C6Mn23 (Fm-3m), at 1.5 GPa | r²SCAN (remark: doubtful) | magnetic moment: 1.05 μB per atom
FeIn (P6/mmm), ++− spin pattern | r2SCAN+SOC | magnetic moment: 0.29 μB per atom
Co3CuNi2 (P3m1) | r²SCAN | magnetic moment: 1.11 μB per atom
D022 Pt3V (I4/mmm), +1.5% biaxial strain parallel to (100) | r²SCAN | magnetic moment: 0.27 μB per atom; vs experiment: unstrained Pt3V (I4/mmm): saturation moment per atom 0.025 μB (4.2 K, high-field magnetization to 150 kOe)
Al5Mn2Mo (I4/mmm), [100] axis strained uniaxially by -3% | HSEsol | magnetic moment: 0.83 μB per atom
MnPd2Zn (Fm-3m) | r²SCAN | magnetic moment: 1.14 μB per atom
HfTe6TiV (P3m1) | TM | magnetic moment: 0.14 μB per atom
CoPt6Rh2Sc3 (C2/m), -1.2% biaxial strain parallel to (001) | HSE06 | magnetic moment: 0.27 μB per atom
Ca2ScMoO6 (C2/m) | GGA-PBEsol (remark: doubtful) | magnetic moment: 0.02 μB per atom
CFeSi (C2/m), FM state | optB86b-vdW | magnetic moment: 0.15 μB per atom
Nb2Co4Pt3 (P-3m1) | r²SCAN | magnetic moment: 0.81 μB per atom
Ga2NiS4 (C2/m) | rev-vdW-DF2 | magnetic moment: 0.00 μB per atom
FeGe2 (I4/mcm) | WC | magnetic moment: 0.39 μB per atom
CsF6U (R-3) | GGA-PBEsol | magnetic moment: 0.12 μB per atom
Pt4PdNi5 (P4/mmm) | LDA | magnetic moment: 0.43 μB per atom
F6FeNi (R-3) | AM05 | magnetic moment: 0.73 μB per atom